First-principles data

Compound, Space group, Case, Functional, Remark, Result, observed
PdIn, P63/mmc, -, HSEsol+SOC, -, lowest optical-branch frequency at the BZ center (negative for an imaginary mode) 127.3 cm^-1, -
monoclinic Y4SiSeS2, #10, -, PET-OMat-S (machine-learned potential), -, volume per atom 23 Å^3/atom, -
orthorhombic intermetallic Zr5In3, #65, -, AM05, -, DOS within ~0.2 eV of EF 0.923 states/eV per atom, -
orthorhombic intermetallic TaVGa, #74, +1% biaxial strain in the (100) plane, DFT-PBEsol, -, volume per atom 15 Å^3/atom, -
15R-ZnS, -, -4.5% uniaxial strain along [1-100], DFT-PBEsol, -, calculated bandgap 2.0 eV, "unstrained ZnS (sphalerite, F-43m): band gap 3.54 eV (298 K)"
cubic manganese cobalt bismuth antimonide Mn4Co4BiSb3, #215, on the lattice of Mn4Rh4BiSb3, AM05, -, magnetic moment per atom 1.0 Bohr magnetons per atom, -
beta1-Ni3Si, -, -, BEEF-vdW, without LO-TO splitting, ω_max(Γ) 317 cm^-1, -
Sc4SiGe3, Cm, -, PET-OMAD-S (machine-learned potential), -, bulk modulus B 95 GPa, -
monoclinic Bi2In6SbTe2Se, #8, -, DFT-r2SCAN, -, DOS within ~0.4 eV of EF 0.357 states/eV per atom; Γ-point frequency of the computational cell's topmost phonon branch 137.6 cm^-1, -
BaMgPH, P63mc, "-3% biaxial strain in the (0001) plane, other dimensions held", DFT-r2SCAN, -, static k value 11, -
TiAl3-type Pd3V, -, -, vdW-DF2, -, magnetic moment per atom 0.2 Bohr magnetons per atom, -
zinc oxide ZnO, -, -3% biaxial strain in the (10-10) plane, PET-OMAD-S (machine-learned potential), -, volume per atom 12 Å^3/atom, "unstrained ZnO (P63mc): volume 11.90 Å³/atom (293 K, diffraction)"